Computed values

We ran HSE03 on HfPtS4 in P2/m and found that its calculated band gap is 1.16 eV.
When orthorhombic NbWO4 in No. 65 ([100] axis strained uniaxially by -0.8%) is calculated with DFT-r2SCAN (remark: doubtful: the average over energy may be far from the value at the Fermi level itself, and can even change the other way), the density of states within about 0.2 eV of the Fermi level is 0.479 states/eV per atom.
When TiS in P63/mmc (+1.5% uniaxial strain along [11-20]) is calculated with DFT-PBEsol, the density of states within about 0.2 eV of the Fermi level is 0.556 states/eV per atom, the energy relative to the unstrained cell is 1.319 meV/atom and the uniaxial stress, positive in tension is 2.433 GPa.
When WMoCo2Al4 in Pmm2 is calculated with vdW-DF-cx (remark: not the ground state), the calculated band gap is 0.00 eV.
When cubic FeCoAl2 in No. 225 is calculated with DFT-PBE, the mean Fermi velocity is 3.140 10⁵ m/s, the shear modulus (Hill average) is 119.2 GPa, the Young's modulus (Hill average) is 293.1 GPa, the elastic constant C11 is 303.1 GPa, the elastic constant C12 is 118.9 GPa and the elastic constant C44 is 141.7 GPa.
We ran DFT-r2SCAN on rhombohedral CdBe4S5 in No. 160 and found that its mean electron effective mass is 0.71 m_e.
We ran DFT-PBE on tetragonal HfTiZr2O8 in No. 111 ([001] axis strained uniaxially by +3%) (remark: doubtful) and found that its mean electron effective mass is 2.55 m_e.
When hexagonal InVO2Se2 in No. 187 is calculated with DFT (LDA) (remark: doubtful), the density of states within about 0.2 eV of the Fermi level is 0.513 states/eV per atom.
When tetragonal HfCoNiSi2 in No. 129 is calculated with MACE-MPA-0 (machine-learned potential), the formation energy is -0.77 eV/atom.
We ran DFT-PBEsol on Ti2MoCN2 in Imm2 and found that its density of states within about 0.2 eV of the Fermi level is 0.411 states/eV per atom.
We ran DFT (LDA) on orthorhombic molybdenum trioxide in No. 63 and found that its formation energy is -2.33 eV/atom. In experiments on MoO3 (Pnma), the formation enthalpy is -744.5 kJ/mol (powder, combustion calorimetry).
We ran SevenNet-0 (machine-learned potential) on monoclinic Hf3Si3N8 in No. 5 and found that its shear modulus (Hill average) is 69.74 GPa, its Young's modulus (Hill average) is 184.5 GPa, its Poisson's ratio (Hill average) is 0.323, its longitudinal speed of sound in a polycrystal is 6.016 km/s, its transverse speed of sound in a polycrystal is 3.079 km/s and its elastic Debye temperature is 451.1 K.
When monoclinic ordered Cs0.5Rb0.5Cl4 in No. 7 is calculated with PET-OMat-S (machine-learned potential), the volume is 35.2 Å³/atom.
When rhombohedral Bi2RuFeO6 in No. 146 ((0001) plane strained biaxially by +3%) is calculated with PET-OMat-S (machine-learned potential), the energy relative to the unstrained cell is 15.42 meV/atom and the mean in-plane stress, positive in tension is 6.346 GPa.
When hexagonal NaMg14Nb in No. 187 (+3% biaxial strain in (11-20), no Poisson relaxation) is calculated with DFT-PBE, the density of states within about 0.4 eV of the Fermi level is 0.561 states/eV per atom.
We ran PBE+U on orthorhombic Eu2Pt3Si5 in No. 72 and found that its largest spin moment on one atom is 6.670 μB.
When monoclinic FeNi3B3 in No. 9 (+1.6% biaxial strain in (001), no Poisson relaxation) is calculated with DFT-PBE, the mean distance to the nearest neighbour is 1.999 Å, the shortest distance from Fe to its first shell of neighbours is 2.047 Å and the longest distance from Fe to its first shell of neighbours is 2.177 Å.
We ran DFT-PBEsol on ThMn2 in P63/mmc (spins alternating (11-20) planes) and found that its volume is 16.4 Å³/atom.
We ran DFT-r2SCAN on MgZr2N3I in P4/mmm and found that its volume is 15.5 Å³/atom.
When orthorhombic ordered Mg0.25Zn0.75O in No. 38 ((010) plane strained biaxially by -3.6%) is calculated with DFT-PBEsol, the volume is 12.0 Å³/atom.
We ran DFT-PBE on monoclinic Y2GeSiO7 in No. 8 (+1.5% biaxial strain in (010), no Poisson relaxation) and found that its mean electron effective mass is 0.48 m_e.
When monoclinic AgCu2Al3 in No. 10 is calculated with DFT-PBEsol, the volume is 14.2 Å³/atom.
When Co2CuAl2 in I4/mmm is calculated with DFT-r2SCAN, the density of states within about 0.2 eV of the Fermi level is 0.703 states/eV per atom, the spin polarisation near the Fermi level is -60.18 % and the largest spin moment on one atom is 1.491 μB.
We ran DFT-PBEsol on Ni6Si2Ge in P-6 (at 20 GPa) and found that its density is 8.784 g/cm³, its mean distance to the nearest neighbour is 2.288 Å, its shortest distance from Ni to its first shell of neighbours is 2.248 Å and its change in volume is -8.177 %.